DFT results

hexagonal Hf2Se (P63/mmc) by DFT-PBEsol -> c33 270.3 GPa, c44 99.42 GPa, polycrystalline Poisson's ratio ν (Hill average) 0.253, longitudinal sound speed in the polycrystalline material 4.370 km s⁻¹, transverse wave speed cT in a polycrystalline solid 2.512 km s⁻¹, Debye temperature derived from elastic moduli 304.6 K
orthorhombic Pd2Se3 (Cmcm) by rev-vdW-DF2 -> median energy of optical transitions 2.128 eV
tetragonal CoVAl (I4mm), on the lattice of CoFeAl by BEEF-vdW -> D(E) averaged from about 0.2 eV below to about 0.2 eV above EF 0.975 states/eV per atom, Fermi velocity averaged over the Fermi surface 2.449 10⁵ m/s
monoclinic Re3Pd5 (P2/m), on the lattice of Mn3Pd5 by vdW-DF2 -> D(E) averaged from about 0.4 eV below to about 0.4 eV above EF 1.139 states/eV per atom
trigonal Cd4HgZnS6 (P3m1), on the lattice of Cd4HgZnSe6 by hybrid DFT (HSE06) -> theoretical Eg (direct) 1.453 eV
tetragonal Sr2IrO4 (I4/mmm) by DFT-PBEsol -> D(E) averaged from about 0.2 eV below to about 0.2 eV above EF 0.507 states/eV per atom, highest spin magnetic moment among all atomic sites 0.000 μB; vs lab value: Sr2IrO4 (I41/acd): ordered moment = 0.208 μB (for Ir, at 4 K, by neutron diffraction, on a single crystal)
monoclinic Ti4Te5S3 (Cm) by DFT (LDA) -> D(E) averaged from about 0.4 eV below to about 0.4 eV above EF 0.473 states/eV per atom
MgHg2Be2S5 (I-4m2) by revTPSS -> mh* (harmonic average over directions) 0.455 m_0
HfNbS4 (P2/m) by r2SCAN+D3(BJ) -> crystal density 5.349 g/cc, average distance from each atom to its closest neighbor 2.491 Å, unit cell dimension a 5.868 Å, unit cell dimension b 3.481 Å, c 6.074 Å, cell angle beta (conventional cell) 90.35 degrees
GaAl3As2P2 (Pm) by SevenNet-0 (machine-learned potential) -> V/N 22.1 Å³/atom
trigonal Fe7Ni2 (P-3m1) by rVV10 -> orbital magnetic moment of the most magnetic element 0.057 μB, polycrystalline Poisson's ratio ν (Hill average) 0.319, longitudinal sound speed in the polycrystalline material 5.840 km s⁻¹, transverse wave speed cT in a polycrystalline solid 3.014 km s⁻¹, Debye temperature derived from elastic moduli 441.7 K
orthorhombic Pb2BiInS5 (Cmc21) by DFT-PBEsol -> ΔEf -0.52 eV per atom
cubic FeCu7 (Fm-3m) by MVS (remark: not the ground state) -> theoretical band-gap energy 0.00 eV
monoclinic GeCl3F3Si (C2/m) by SevenNet-l3i5+D3(BJ) (machine-learned potential) -> V/N 24.0 Å³/atom
wurtzite InN (P63mc), +1.5% biaxial strain in the (0001) plane by DFT (r2SCAN) -> E_strain 5.288 meV atom⁻¹, average in-plane stress (tensile positive) 3.728 GPa
tetragonal BaPbCl4 (P4/mmm) by PET-MAD-S 1.6 (machine-learned potential) -> bulk elastic modulus 38 GPa
orthorhombic Hf3Pt5 (Pbam) by PET-OMAD-S (machine-learned potential) -> bulk elastic modulus 200 GPa
monoclinic MgZnHg4Se6 (Cm) by r2SCANh -> theoretical Eg (direct) 0.751 eV
Ca3PdGa3Ge2 (P-62m) by hybrid DFT (HSE06) -> theoretical band-gap energy 0.00 eV
Ta3Nb4Fe (P4/mmm), spins ferromagnetic by DFT (r2SCAN) (remark: doubtful: it includes the strain energy of another functional's geometry) -> ΔEf 0.04 eV per atom
trigonal B2Al4As5P (P3m1) by DFT (r2SCAN) -> mh* (harmonic average over directions) 0.279 m_0, isotropic shear modulus μ (Hill approximation) 54.10 GPa, Hill-averaged Young's modulus 134.7 GPa, c11 157.9 GPa, c12 48.86 GPa
rhombohedral InAl4As4Sb (R3m) by DFT-PBEsol -> V/N 25.2 Å³/atom
PtAlIn (P4/nmm), +2.25% uniaxial strain along [100] by hybrid DFT (HSE06) -> D(E) averaged from about 0.2 eV below to about 0.2 eV above EF 0.340 states/eV per atom, σ (uniaxial, tension positive) 1.650 GPa
tetragonal Ta4Ru2NiAl9 (P4mm), -4.5% biaxial strain in the (001) plane, other dimensions held by SevenNet-l3i5 (machine-learned potential) -> E_strain 75.20 meV atom⁻¹, average in-plane stress (tensile positive) -19.50 GPa
tetragonal CoRhAu (P4/nmm) by DFT (r2SCAN) -> theoretical band-gap energy 0.00 eV
tetragonal BaRu2SiP (I4mm) by DFT-PBEsol -> crystal density 6.864 g/cc, average distance from each atom to its closest neighbor 2.532 Å, unit cell dimension a 4.137 Å, c 11.27 Å, mean Ba-site bond distance (CN = 22) 3.616 Å
tetragonal PbZn4Se5 (I-4m2) by DFT (r2SCAN) -> average electron effective mass 0.52 m_0
GaAl2P3 (Cc), -1% uniaxial strain along [100] by EV93 -> mh* (harmonic average over directions) 0.377 m_0
MgC2 (P42/mnm), +1.5% biaxial strain in the (110) plane by DFT (r2SCAN) -> mh* (harmonic average over directions) 1.514 m_0, E_strain 3.332 meV atom⁻¹, average in-plane stress (tensile positive) 2.788 GPa
MgSn2As2 (Cmc21), -1% uniaxial strain along [100] by DFT-PBEsol -> σ (uniaxial, tension positive) -0.564 GPa
GeInGaTe4, sheet by DFT (r2SCAN) -> D(E) averaged from about 0.2 eV below to about 0.2 eV above EF 0.257 states/eV per atom
monoclinic InSe (C2/m), -1.5% biaxial strain in the (100) plane, other dimensions held by DFT (LDA) -> theoretical band-gap energy 1.08 eV; vs lab value: unstrained InSe (γ, R3m): band gap = 1.26 eV (single crystal, 300 K, direct)